{"compound": "HfSnS4", "space_group": "P21/m", "system": "sheet, 2 layers", "method": "TASK", "ionization potential [eV]": 7.08}
{"compound": "CaY2Ru", "space_group": "P4/mmm", "method": "r²SCAN", "electronic density of states near the Fermi level (within about 0.2 eV) [states/eV per atom]": 0.651}
{"compound": "ordered KHf₀.₂₅Ti₀.₇₅S₂", "space_group": "R3̄m, rhombohedral", "method": "PBEsol", "ΔEf [eV per atom]": -1.45}
{"compound": "Al4GaP2As3", "space_group": "Cm", "method": "r2SCAN+D3(BJ)", "remark": "doubtful", "effective mass of electrons [m_0]": 0.33}
{"compound": "Co₄N", "space_group": "Pm3̄m, cubic", "system": "Cd dopant on a Co site (Cd(Co)) (12-fold site), 1 in 32", "method": "PBEsol", "remark": "doubtful", "total spin magnetic moment of the cell [Bohr magnetons]": 45.86}
{"compound": "Sn₂Cu₃Ni₃", "space_group": "Pmmm, orthorhombic", "system": "neutral Sn antisite on the Ni site (Sn(Ni)) (next to 4 Cu, 4 Ni and 4 Sn), 32-atom cell, from the pure elements", "method": "HSE06", "remark": "doubtful: it includes the strain energy of another functional's geometry", "defect formation enthalpy ΔHf [eV]": 1.31}
{"compound": "WMoSe3Te", "space_group": "P-3m1", "system": "Sb substituting for Te, 1 in 8", "method": "MN15", "remark": "doubtful: the run may have ended in a false, metastable or unconverged electronic or spin state", "calculated maximum gap around the Fermi energy [eV]": 0.765, "calculated energy of the lowest unoccupied state relative to the highest occupied state [eV]": 0.000, "total spin magnetic moment of the cell [Bohr magnetons]": 0.500, "max. atomic spin moment ms [Bohr magnetons]": 0.107}
{"compound": "ordered GaP₀.₇₅As₀.₁₂₅Sb₀.₁₂₅", "space_group": "Amm2, orthorhombic", "system": "neutral vacant P site (Va(P)) (site 2 of 3), 32-atom cell, from the pure elements", "method": "r2SCAN+rVV10", "defect formation enthalpy ΔHf [eV]": 4.04}
{"compound": "BiSc₄Sb₂", "space_group": "I4̄2d, tetragonal", "system": "Cd dopant on a Sb site (Cd(Sb)), 1 in 8", "method": "PBEsol", "ΔE_sub [eV]": 1.95}
{"compound": "(1 1 0)-oriented Rh₄Sc surface", "space_group": "I4/m, tetragonal", "system": "4.3 Å film", "method": "rev-vdW-DF2", "workfunction [eV]": 4.85}
{"compound": "Y₃MgBa₃Se₈", "space_group": "R3̄m, rhombohedral", "system": "neutral Mg antisite on the Se site (Mg(Se)) (6-fold site), 30-atom cell", "method": "r2SCAN+SOC", "electronic density of states near the Fermi level (within about 0.4 eV) [states/eV per atom]": 0.313}
{"compound": "(1 0 1)-oriented Zn₂La₃ surface", "space_group": "I4/mmm, tetragonal", "system": "11.0 Å film", "method": "LDA", "workfunction [eV]": 3.39}
{"compound": "1T-VS₂", "system": "F dopant on a S site (F(S)), 25% F", "method": "HSE06+D3(BJ)", "total spin magnetic moment of the cell [Bohr magnetons]": 3, "max. atomic spin moment ms [Bohr magnetons]": 1.813}
{"compound": "InCu₁₀La", "space_group": "Pmmm, orthorhombic", "system": "neutral vacant Cu site (Va(Cu)) (site 5 of 5), 24-atom cell, from the pure elements", "method": "optPBE-vdW", "remark": "doubtful: it includes the strain energy of another functional's geometry", "defect formation enthalpy ΔHf [eV]": 0.74}
{"compound": "ordered In₀.₂₅Al₀.₇₅As₀.₅Sb₀.₅", "space_group": "P4̄m2, tetragonal", "system": "neutral vacant Al site (Va(Al)) (next to 2 As and 2 Sb), 32-atom cell, from the pure elements", "method": "r²SCAN", "defect formation enthalpy ΔHf [eV]": 3.41}
{"compound": "Ag₃Sc₂", "space_group": "I4/mmm, tetragonal", "method": "r2SCAN+SOC", "calculated Eg [eV]": 0.00}
{"compound": "Y3TaO7", "space_group": "Cmcm", "system": "Hf substituting for Y (8-fold site), 1 in 12", "method": "r2SCAN+D3(BJ)-ATM", "remark": "doubtful: it includes the strain energy of another functional's geometry", "ΔE_sub [eV]": 2.72}
{"compound": "W₇Ti", "space_group": "Im3̄m, cubic", "system": "neutral vacant W site (Va(W)) (next to 2 Ti and 6 W), 32-atom cell", "method": "HSE06", "electronic density of states near the Fermi level (within about 0.4 eV) [states/eV per atom]": 0.461}
{"compound": "SnTiZrS₆", "space_group": "R3, rhombohedral", "system": "sheet, 2 layers", "method": "LDA", "remark": "doubtful: the cells may differ in a second way, such as a distortion that only some of them made, so their differences needn't come from the stated change", "E_vac − E_CBM [eV]": 6.26}
{"compound": "ScZrIn", "space_group": "I4mm", "system": "(100) surface, 6.6 Å film", "method": "HSE06", "calculated Eg [eV]": 0.00}
{"compound": "Ta₅HfC₆", "space_group": "P4/mmm, tetragonal", "system": "B dopant on a C site (B(C)) (site 3 of 4), 1 in 24", "method": "r²SCAN", "electronic density of states near the Fermi level (within about 0.4 eV) [states/eV per atom]": 0.281}
{"compound": "(0 1 0)-oriented CuV₉ surface", "space_group": "Cmmm, orthorhombic", "system": "4.0 Å film", "method": "HSE06", "calculated Eg [eV]": 0.00}
{"compound": "Mn₄TiSc", "space_group": "F4̄3m, cubic", "system": "Hf dopant on a Sc site (Hf(Sc)), 1 in 4", "method": "MACE-MPA-0 (machine-learned potential)", "ΔE_sub [eV]": -0.30}
{"compound": "ordered GeS₀.₂₅Se₀.₇₅", "space_group": "P2₁/m, monoclinic", "system": "sheet, 2 layers", "method": "r2SCAN+rVV10", "calculated Eg [eV]": 1.55, "experimental value": "GeS0.25Se0.75 (alloy, Pnma): band gap 1.27 eV (nanostructure, diffuse reflectance)"}